{"compound": "K2Al2Se3S", "space_group": "Pm, no. 6", "system": "on the lattice of Rb2Al2Se3S", "method": "HSE", "calculated minimum direct energy gap [eV]": 3.788, "median optical excitation energy [eV]": 7.322}
{"compound": "LiCu7O4", "space_group": "C2/m, no. 12", "method": "vdW-DF-cx", "calculated minimum direct energy gap [eV]": 0.866}
{"compound": "LiCa2AgCl6", "space_group": "R3, no. 146", "system": "at 2 GPa", "method": "HSE", "relative volume change [%]": -5.660}
{"compound": "LuScS2", "space_group": "P-3m1, no. 164", "method": "PET-OMat-S (machine-learned potential)", "wavenumber of the lowest-lying optical phonon at the Brillouin zone centre (negative if imaginary) [cm-1]": 44.36}
{"compound": "Hf3MoC4", "space_group": "I4/mmm, no. 139", "method": "HSE", "mean atomic volume [Å³ per atom]": 11.8}
{"compound": "HfPdAg", "space_group": "I4mm, no. 107", "method": "MACE-MPA-0 (machine-learned potential)", "formation energy [eV per atom]": -0.48}
{"compound": "HfO2", "space_group": "Pca21", "method": "r²SCAN", "mean atomic volume [Å³ per atom]": 11.0, "experiment": "HfO2 (P21/c): volume = 11.53 Å³/atom (diffraction)"}
{"compound": "ZrSnSSe3", "system": "2D form, -1% uniaxial strain in its plane, at right angles to a shortest lattice vector", "method": "MACE-MPA-0 (machine-learned potential)", "ΔE vs. the undeformed cell [meV per atom]": 0.615, "uniaxial stress as force per unit width (positive for tension) [N/m]": -0.466}